## bixbyite aluminium oxide [Ia-3], compare: structure
DFT-LDA results
volume in LDA: 8.59 Å³ per atom
formation energy in LDA: -3.383 eV per atom
experimental value: Al2O3 (R-3c): volume 8.50 Å³/atom (diffraction); Al2O3 (phase not stated): formation enthalpy -1676 kJ/mol, or -3.474 eV/atom (298.15 K)

## Sc18Hf4Zn41 [P3], compare: mixture
DFT-LDA results
volume in LDA: 16.05 Å³ per atom
formation energy in LDA: -0.361 eV per atom

## Zr24Au10C12PS [P21/m], compare: elements
DFT-LDA results
volume in LDA: 15.96 Å³ per atom
formation energy in LDA: -0.815 eV per atom
largest moment on an atom in LDA: 0.00 μB

## NaHgVO4 [Imma], compare: mixture
DFT-LDA results
volume in LDA: 12.64 Å³ per atom
formation energy in LDA: -1.919 eV per atom

## ErRu3Si2 [Imma], compare: mixture
DFT-LDA results
remark: 4f levels left out
volume in LDA: 15.13 Å³ per atom
formation energy in LDA: -0.677 eV per atom

## Co2GeSi [P21], compare: mixture
DFT-LDA results
volume in LDA: 10.94 Å³ per atom
formation energy in LDA: -0.526 eV per atom

## K4Zr3Se6 [R-3m], compare: mixture
DFT-LDA results
volume in LDA: 25.72 Å³ per atom
formation energy in LDA: -1.305 eV per atom

## CuMg4O5 [Pnnm], compare: mixture
DFT-LDA results
volume in LDA: 9.06 Å³ per atom
formation energy in LDA: -2.556 eV per atom
largest moment on an atom in LDA: 0.30 μB

## SrB12O19 [Pmn21], compare: mixture
DFT-LDA results
volume in LDA: 7.58 Å³ per atom
formation energy in LDA: -2.823 eV per atom

## Co11Ga [P-3m1], compare: mixture
DFT-LDA results
volume in LDA: 10.20 Å³ per atom
formation energy in LDA: -0.038 eV per atom
largest moment on an atom in LDA: 1.57 μB